DFT results

We ran SevenNet-0 (machine-learned potential) on MoCu2Al (P63/mmc, hexagonal) and found that its C11 is -95.25 GPa, its C12 is 388.3 GPa, its C13 is 83.32 GPa, its C33 is 172.2 GPa and its C44 is 11.67 GPa.
We ran MS-B86bl on AlBiS2 (P2/c) and found that its calculated band-gap energy is 0.00 eV.
When SrCa2As2 (P-3m1) is calculated with DD-r2SCANH, the calculated direct band gap is 2.845 eV.
In the lab, MgZn2O3 (alloy, P63mc) shows a band gap of 3.99 eV (film, optical transmission). We ran CAM-B3LYP on MgZn2O3 (P3m1, trigonal) (+4.5% biaxial strain in the (0001) plane) and found that its calculated direct band gap is 5.907 eV.
When TaNbPt2Au8 (C2/m) (on the lattice of TaNbPt2Pd8) is calculated with r2SCAN+SOC, the near-Fermi-level density of states (DOS, window half-width ≈ 0.4 eV) is 0.595 states/eV per atom.
When TaSiSb (P4/nmm, tetragonal) is calculated with PBEsol, the near-Fermi-level density of states (DOS, window half-width ≈ 0.2 eV) is 0.223 states/eV per atom, the isotropic shear modulus μ (Hill approximation) is 103.7 GPa, the VRH Young's modulus is 253.2 GPa, the C11 is 258.6 GPa, the C12 is 99.84 GPa and the C13 is 89.10 GPa.
We ran r²SCAN on CaIrRhO6 (P312, trigonal) and found that its average volume per atom is 12.7 Å^3/atom.
Measurements on unstrained CaGeO3 (Pnma) find a volume of 10.32 Å³/atom (diffraction). When CaGeO3 perovskite (Pnma, orthorhombic) (-0.75% biaxial strain in the (100) plane) is calculated with r²SCAN, the average volume per atom is 10.3 Å^3/atom.
We ran PBEsol on AlGaZnO4 (R3m) and found that its lowest zone-center optical phonon frequency (negative if imaginary) is 103.6 cm⁻¹, its average high-frequency dielectric constant is 4.000, its direction-averaged n(0) is 2.000 and its birefringence n_∥ − n_⊥ relative to the optic axis is 0.036.
We ran PBEsol on BaPdGe3 (I4mm) and found that its E_form is -0.64 eV/atom.
In the lab, CuO (monoclinic tenorite, C2/c) shows a highest zone-centre phonon of 633.5 cm⁻¹ (powder, in situ Raman). When CuO (P42/mmc, tetragonal) is calculated with PBEsol (remark: without LO-TO splitting), the highest optical phonon frequency at Γ is 542 cm⁻¹.
When Sc2Ni2Si (Immm, orthorhombic) (-1.5% biaxial strain in the (001) plane) is calculated with SevenNet-l3i5 (machine-learned potential), the average volume per atom is 15.3 Å^3/atom.
When cubic perovskite LaFeO3 is calculated with HSE06 (remark: doubtful), the calculated band-gap energy is 1.19 eV.
We ran HSE06 on Ca5MgSSe5 (Cm, monoclinic) and found that its calculated band-gap energy is 3.16 eV.
We ran rMS-RPBEl on Pd8TeS (P-4, tetragonal) (-1.6% biaxial strain in the (001) plane) and found that its calculated band-gap energy is 0.00 eV.
We ran PBEsol on AlB2-type ScZn2 and found that its near-Fermi-level density of states (DOS, window half-width ≈ 0.2 eV) is 0.711 states/eV per atom and its average electron speed at the Fermi level is 4.670 10⁵ m/s.